Crystal, Symmetry, Case, Theory, Remark, Result, measured
K2CrO4, Cmcm, on the lattice of Ag2CrO4, PBEsol, -, average nearest-neighbor distance 1.804 angstrom; average distance from the K site to its first coordination shell 2.354 angstrom, -
Li2SnMoO6, R-3, -4.5% biaxial strain in the (0001) plane, LDA, -, computed energy band gap 2.44 eV, -
AlMnRu2, I4/mmm, -, PBEsol, -, electronic density of states near the Fermi level (within about 0.4 eV) 0.452 states/eV per atom; largest single-site spin moment (m_max) 2.414 μB, -
BN, -, sheet, PBEsol, -, average in-plane Young's modulus Y2D 277.0 N/m, -
SrCd2P2, P-3m1, -, SevenNet-0 (machine-learned potential), -, mean atomic volume 24.5 Å³ per atom, -
TaNbRu2, P4mm, +4.5% biaxial strain in the (110) plane, PBEsol, -, electronic density of states near the Fermi level (within about 0.4 eV) 0.886 states/eV per atom; ΔE vs. the undeformed cell 53.15 meV/atom; avg. in-plane stress (+ = tension) 10.47 GPa, -
IrCoNiSi6, I4mm, -, SevenNet-l3i5 (machine-learned potential), -, mean atomic volume 13.8 Å³ per atom, -
MnNiSbI, P3m1, on the lattice of FeNiSbI, LDA, -, net spin moment 0.77 Bohr magnetons per atom, -
AsGaInSb, I-4m2, -, PBEsol, -, computed energy band gap 0.00 eV, -
HgPbS2, P3m1, -, rev-vdW-DF2, -, me* 0.19 m_0, -
AlGaO3, P21, under uniaxial strain of +0.75% in the [100] direction, HSE06@PBE, -, computed energy band gap 5.15 eV, "AlGaO3 (alloy, R-3c): band gap = 6.45 eV (film, XPS energy-loss onset)"
Ba2Cl2Cu3O4, I4/mmm, shear strain of +2.25% between the [001] and [100] directions, LDA, -, average nearest-neighbor distance 2.252 angstrom; distance from oxygen to the closest atom in its first coordination shell 1.868 angstrom; d_max from O to its first coordination shell 1.913 angstrom, -
C4Cs4PdPt, P-3m1, -, PET-OMat-S (machine-learned potential), without LO-TO splitting, top zone-centre optical mode 1804 cm^-1, -
Pb2TiSnO6, Fm-3m, -, PBE, without LO-TO splitting, top zone-centre optical mode 764 cm^-1, -
Ruddlesden-Popper O4SnSr2, I4/mmm, -, rigid-ion Morse (force field), -, mean atomic volume 15.0 Å³ per atom, -
HfO4Sn, Cmmm, "under biaxial strain of -2.25% in the (001) plane, other dimensions fixed", LDA, -, computed energy band gap 2.44 eV, -